First-principles data

SnPbSTe in R3m, with the lattice vectors of HgPbSTe; DFT-LDA; theoretical bandgap: 0.0 eV
BaMn2As2 in I4/mmm, -1% (001) biaxial strain; DFT (PBEsol); a-axis length: 3.970 Å; c-axis lattice parameter: 13.14 Å; density: 6.366 g/cm^3; average nearest-neighbor distance ⟨d_NN⟩: 2.628 Å; d_min(Mn–first shell): 2.442 Å; largest Mn–ligand distance in the first coordination shell: 2.442 Å [observed: unstrained BaMn2As2 (ThCr2Si2-type tetragonal, I4/mmm): a = 4.163, c = 13.448 Å (powder X-ray diffraction)]
NiAl2O4 in Fd-3m, uniaxial strain ∥ [110]: +1.5%, transverse dimensions constant; rigid-ion Morse (force field); total energy per atom referenced to zero strain: 2.319 meV per atom; uniaxial stress (+ tensile, − compressive): 5.228 GPa
In4GaAlP6 in Cm, -1.5% [100] uniaxial strain; HSE06 hybrid DFT; theoretical lowest direct bandgap: 1.945 eV
GeSSe, two-dimensional crystal; DFT (PBEsol) (remark: without LO-TO splitting); maximum zone-center phonon frequency (no LO-TO splitting): 359 cm-1
HfZrTi2Si2Ge2 in Pm; r2SCAN meta-GGA; mean atomic volume: 17 A^3/atom
Nb3Mo3PtAl in R3; revPBE; density of electronic states g(E) within roughly 0.2 eV on either side of the Fermi level: 1.248 states/eV per atom
cubic SrTiO3 in Pm-3m, -2% (111) biaxial strain; rigid-ion Morse (force field); mean atomic volume: 12 A^3/atom [observed: unstrained SrTiO3 (Pm-3m): volume 11.91 Å³/atom (diffraction)]